{"formula": "1:2 ordered perovskite Ba3CaTa2O9", "xc": "MACE-MPA-0+D3(BJ) (machine-learned potential)", "E_f [eV per atom]": -3.28}
{"formula": "wurtzite GaP", "case": "biaxially strained by +1.5% in the (11-20) plane", "xc": "DFT (LDA)", "average volume per atom [Å³ per atom]": 20.1, "measured": "unstrained GaP (F-43m): volume = 20.24 Å³/atom (diffraction)"}